Calculated properties

Crystal, Symmetry, Case, measured, Theory, Calculated bandgap [eV]
In2K3Br5, "I4/mmm, No. 139", -, -, HSE06, 2.41
Ga4CdP4Se, "R3m, No. 160", +0.5% uniaxial strain parallel to [0001], -, HSE06, 2.12
NaYO2 (sodium yttrium oxide), "P6_3/mmc, No. 194", -, -, LDA, 4.12
PtPd2Cs2Se4, "Fmmm, No. 69", -0.75% equibiaxial strain in (010), -, PBE0, 2.54
La3O4Br, "P4/mmm, No. 123", in the Ac3O4Br lattice, -, HSE06, 4.05
In4Se3S2, "C2/m, No. 12", -, -, HSE06, 0.00
TeSe2, "C2, No. 5", -, -, HSE06+D3(BJ), 1.20
ZrCu2Cl6, "R3, No. 146", -, -, r²SCAN+D3(BJ), 1.86
InScMg2, "P4/mmm, No. 123", -, -, HSE06, 0.00
HgCs2ClBr3, "Immm, No. 71", +0.5% equibiaxial strain in (100), -, HSE06, 2.18
Ga2SeTe2, "R-3m, No. 166", in the Sb2SeTe2 lattice, "unstrained Ga2SeTe2 (defect zincblende, vacancies without long-range order, F-43m): band gap = 1.27 eV (optical transmission and reflectance)", HSE06, 0.00
H2InBr5, "P1, No. 1", -, -, PBEsol+D3(BJ), 2.33